Simulation summary

We ran HSE06 hybrid DFT on tetragonal Cu₈InNi₄Sn₃ (I4mm) (remark: doubtful: it relaxed to a cell whose proportions differ from the given one's by over 8%) and found that its heat of formation is -0.10 eV atom⁻¹.
We ran r2SCAN+D3(BJ) on hexagonal NbTe₂ (P6₃/mmc) and found that its heat of formation is -0.52 eV atom⁻¹.
We ran DFT-LDA on Ti5InBi2 (I4/mcm) (remark: doubtful: it includes the strain energy of another functional's geometry) and found that its heat of formation is -0.24 eV atom⁻¹.
When Li3CeBi2 (P-3m1) is calculated with PBEsol+D3(BJ) (remark: doubtful: it includes the strain energy of another functional's geometry), the heat of formation is -0.65 eV atom⁻¹.
When trigonal N₃ScZr₂ (P3̄m1) is calculated with TM (remark: doubtful: it includes the strain energy of another functional's geometry), the heat of formation is -1.95 eV atom⁻¹.
When tetragonal As₃Sc₂Ti (I4/mmm) is calculated with SevenNet-0 (machine-learned potential), the heat of formation is -1.17 eV atom⁻¹.
When monoclinic Cu₂FrRbTe₂ (Cm) is calculated with HSE06 hybrid DFT, the heat of formation is -0.73 eV atom⁻¹.
When tetragonal Ni₂Ta₃ (I4/mmm) is calculated with DFT-LDA (remark: doubtful: it includes the strain energy of another functional's geometry), the heat of formation is -0.16 eV atom⁻¹.
We ran DFT (PBEsol) on Ta3VMn4Co8 (Pm-3m) and found that its heat of formation is -0.11 eV atom⁻¹.
We ran HSE06 hybrid DFT on IrInO4 (P21/c) (remark: doubtful: it includes the strain energy of another functional's geometry) and found that its heat of formation is -0.98 eV atom⁻¹.
When RbTlLiMnH6 (P3m1) is calculated with rev-vdW-DF2, the heat of formation is -0.07 eV atom⁻¹.
We ran DFT (PBEsol) on trigonal ordered Hf₀.₂₅Zr₀.₇₅Sb₀.₅P₀.₅ (P3m1) and found that its heat of formation is -1.19 eV atom⁻¹.
We ran r2SCAN meta-GGA on rhombohedral ordered Sr₁.₅Ca₂.₅NiS₆ (R32) and found that its heat of formation is -1.73 eV atom⁻¹.
When Pb2SnSTe2 (P3m1) is calculated with DFT (PBEsol), the heat of formation is -0.39 eV atom⁻¹.
When orthorhombic Ir₂LiMg₂Zn₃ (C222) is calculated with TM, the heat of formation is -0.22 eV atom⁻¹.
When monoclinic H₈SeSr₈Te₃ (C2/m) is calculated with DFT (PBEsol) (remark: doubtful: it relaxed to a cell whose proportions differ from the given one's by over 8%), the heat of formation is -1.07 eV atom⁻¹.
When tetragonal Ag₂Cu₃ (P4/mmm) is calculated with r2SCAN+SOC (remark: doubtful: it includes the strain energy of another functional's geometry), the heat of formation is 0.07 eV atom⁻¹.
We ran HSE06 hybrid DFT on orthorhombic As₄Cd₂Ge (Pnma) (remark: doubtful: it includes the strain energy of another functional's geometry) and found that its heat of formation is -0.15 eV atom⁻¹.
When tetragonal HfInNb (I4mm) is calculated with r2SCAN+D3(BJ), the heat of formation is -0.10 eV atom⁻¹.
When orthorhombic ordered Hf₀.₇₅Ti₀.₂₅TaSi (Amm2) is calculated with DFT (PBEsol), the heat of formation is -0.66 eV atom⁻¹.
When ZnIn5Ga4 (C2/m) is calculated with PET-OMat-S (machine-learned potential) (remark: doubtful: it relaxed to a cell whose proportions differ from the given one's by over 8%), the heat of formation is 0.03 eV atom⁻¹.
We ran DFT (PBEsol) on orthorhombic ordered Sr₂Al₂.₅Ga₀.₅ (Amm2) and found that its heat of formation is -0.23 eV atom⁻¹.
We ran HSE06 hybrid DFT on tetragonal AcNaPb₂S₄ (I4/mmm) and found that its heat of formation is -1.31 eV atom⁻¹.
When monoclinic ordered In₀.₇₅Ga₀.₂₅Te₀.₇₅Se₀.₂₅ (Pm) is calculated with MACE-MPA-0+D3(BJ) (machine-learned potential), the heat of formation is -0.33 eV atom⁻¹.
When BaTiF6 (R-3m) is calculated with vdW-DF3-opt2 (remark: doubtful: it includes the strain energy of another functional's geometry), the heat of formation is -3.80 eV atom⁻¹.
We ran HSE06 hybrid DFT on fischesserite Ag₃AuSe₂ (remark: doubtful: it includes the strain energy of another functional's geometry) and found that its heat of formation is -0.17 eV atom⁻¹. When it is measured, the formation enthalpy is -77 kJ/mol (at 298 K, by galvanic cell measurements).
When orthorhombic BaSe₃ (Cmcm) is calculated with DFT-LDA (remark: doubtful: it includes the strain energy of another functional's geometry), the heat of formation is -0.96 eV atom⁻¹.
When tetragonal Ni₂PdZn₃ (P4/mmm) is calculated with HSE06 hybrid DFT (remark: doubtful: it includes the strain energy of another functional's geometry), the heat of formation is -0.40 eV atom⁻¹.
We ran r2SCAN meta-GGA on Y2Sc2GeBiTe2 (P2/m) and found that its heat of formation is -1.25 eV atom⁻¹.
When chalcopyrite AgAlSe₂ is calculated with DFT (PBEsol), the heat of formation is -0.57 eV atom⁻¹.
When tetragonal Ge₂Ni₂Sc (I4/mmm) is calculated with SevenNet-l3i5 (machine-learned potential), the heat of formation is -0.60 eV atom⁻¹.
When tetragonal AgAuGe₂La (I4̄m2) is calculated with HSE06 hybrid DFT (remark: doubtful: it includes the strain energy of another functional's geometry), the heat of formation is -0.61 eV atom⁻¹.